With r2SCAN, we obtain for bcc niobium metal a density of states at the Fermi level of 1.430 states/eV per atom and a mean Fermi velocity of 6.127 10⁵ m/s.

With LDA, we obtain for cubic CdCa$_{3}$Rb$_{4}$Cl$_{12}$ in Im$\bar{3}$m, cubic ([001] axis strained by +1.5%, remaining dimensions unchanged) an electron effective mass of 0.46 electron masses.

With PET-OMat-S (machine-learned potential), we obtain for trigonal MoTiSeTe$_{3}$ in P3m1, trigonal (remark: doubtful: it includes the strain energy of another functional's geometry) a formation energy of -0.5 eV per atom.

With HSE06@PBE, we obtain for monoclinic NbTaO$_{5}$ in C2/m, monoclinic ([010] axis strained by -3.6%, remaining dimensions unchanged) a calculated smallest direct gap of 4.368 eV.

Calculations on hexagonal SnAg in P6$_{3}$/mmc, hexagonal with PBEsol yield a density of states within about 0.2 eV of the Fermi level of 0.364 states/eV per atom.

Calculations on orthorhombic TiZr$_{2}$HfO$_{8}$ in Cmm2, orthorhombic with r2SCAN yield a calculated smallest direct gap of 3.050 eV.

Calculations on a nanosheet of SnGeS$_{2}$Se$_{2}$ (-1% uniaxial strain along the shortest lattice vector) with r2SCAN yield an ionization energy of 6.0 eV.

With LDA, we obtain for tetragonal MnTiSr$_{2}$O$_{6}$ in P4/mmm, tetragonal (remark: not the ground state; doubtful) a density of states within about 0.2 eV of the Fermi level of 0.115 states/eV per atom and a spin polarisation near the Fermi level of 87.72 %.

With MACE-MPA-0 (machine-learned potential), we obtain for HgCdSTe in R3m a lowest optical phonon at the zone centre (negative if imaginary) of 33.33 cm⁻¹.

With r2SCAN, we obtain for orthorhombic NbZrCN in Pmm2, orthorhombic a density of states within about 0.2 eV of the Fermi level of 0.695 states/eV per atom and a mean Fermi velocity of 3.152 10⁵ m/s.

With rev-vdW-DF2, we obtain for monoclinic NiPbCl$_{4}$ in C2/m, monoclinic (-1.5% biaxial strain parallel to (100)) a largest spin moment on one atom of 1.439 μB, an energy relative to the unstrained cell of 2.789 meV/atom and a mean in-plane stress, positive in tension of -1.113 GPa.

With PBEsol, we obtain for cubic cesium strontium iodide (CsSrI$_{3}$) in Pm$\bar{3}$m, cubic a mean electronic relative permittivity of 3.277, a long-wavelength refractive index (mean over directions) of 1.810 and a birefringence (extraordinary less ordinary index) of 0.000.

With PBE, we obtain for trigonal GaScN$_{2}$ in P3m1, trigonal (lattice fixed to that of ScAlN$_{2}$) (remark: doubtful) a hole mass (harmonic mean over directions) of 2.362 m_e.

Calculations on monoclinic Co$_{4}$YLaP$_{4}$ in C2/m, monoclinic (AFM stacking of FM (110) layers) with PBE yield a density of states within about 0.2 eV of the Fermi level of 1.167 states/eV per atom, a largest spin moment on one atom of 0.113 μB and an energy relative to the ferromagnetic start of 74.67 meV per Co atom.

With PET-OMat-S (machine-learned potential), we obtain for Co2PtNi in Pmmm a bulk modulus of 180 GPa.

Calculations on cubic Pb$_{2}$SrBaO$_{6}$ in Fm$\bar{3}$m, cubic with WC yield a lowest optical phonon at the zone centre (negative if imaginary) of -203.4 cm⁻¹.

With PBE, we obtain for monoclinic GeSi$_{2}$ in C2/m, monoclinic a calculated band gap of 0.4 eV.

Calculations on monoclinic Al$_{5}$NiTi$_{2}$ in P2, monoclinic with PBEsol yield a volume of 15 Å³ per atom.

With PBEsol+D3(BJ), we obtain for Ca2NI in R-3m (-1% uniaxial strain along [11-20]) an energy relative to the unstrained cell of 0.799 meV/atom and a uniaxial stress, positive in tension of -1.220 GPa.

With MS2, we obtain for monoclinic Ni$_{3}$PtSi$_{4}$ in Pm, monoclinic (remark: doubtful: it includes the strain energy of another functional's geometry) a formation energy of -0.4 eV per atom.

Calculations on monoclinic cuprous chromite (CuCrO$_{2}$) in C2/m, monoclinic (P = 5 GPa) with PBEsol yield a largest spin moment on one atom of 2.599 μB. When CuCrO2 (R-3m) at ambient pressure is measured, the ordered moment is 2.8 μB (single crystal, for Cr, 5 K, neutron diffraction).

Calculations on rhombohedral YScO$_{3}$ in R3c, rhombohedral (lattice fixed to that of ScBiO$_{3}$) with PBEsol yield a lowest optical phonon at the zone centre (negative if imaginary) of 150.5 cm⁻¹.

With rSCAN, we obtain for rhombohedral Al$_{2}$SrB$_{2}$Se$_{7}$ in R32, rhombohedral a volume of 31 Å³ per atom.

With PBEsol, we obtain for tetragonal Mg$_{14}$LiSbO$_{16}$ in P4/mmm, tetragonal a density of 3.844 g/cm³, a mean distance to the nearest neighbour of 2.059 Å, a lattice constant a of 8.552 Å, a lattice constant c of 4.282 Å and a mean distance from the Sb site to its 6 nearest neighbours of 2.206 Å.

With r2SCAN, we obtain for monoclinic Ni$_{6}$PtCoSi$_{8}$ in Pm, monoclinic a density of states within about 0.4 eV of the Fermi level of 0.260 states/eV per atom.

With r2SCAN+SOC, we obtain for tetragonal CuSr$_{2}$Cl$_{4}$I$_{2}$ in I4/mmm, tetragonal (P = 1.5 GPa) a density of states within about 0.2 eV of the Fermi level of 0.309 states/eV per atom.

Calculations on orthorhombic Ga$_{4}$Mo in Immm, orthorhombic (P = 4 GPa) with PBEsol yield a volume of 16 Å³ per atom.

Calculations on a nanosheet of MoSTe with PBE+SOC yield a calculated band gap of 1.0 eV.

With PBE0, we obtain for CsPbSnI5 in Fmmm a calculated band gap of 3.1 eV.

With PBEsol, we obtain for θ-Ga$_{2}$Cu in P4/mmm, tetragonal a lowest optical phonon at the zone centre (negative if imaginary) of 73.16 cm⁻¹.

With PET-OMat-S (machine-learned potential), we obtain for tetragonal CuAl in P4/mmm, tetragonal (-2.25% [110] uniaxial strain) a lowest optical phonon at the zone centre (negative if imaginary) of 200.7 cm⁻¹.

With PBEsol, we obtain for hexagonal silicon dioxide (SiO$_{2}$) in P6$_{2}$22, hexagonal (+4.5% [1$\bar{1}$00] uniaxial strain) a mean transverse strain of -1.489 %.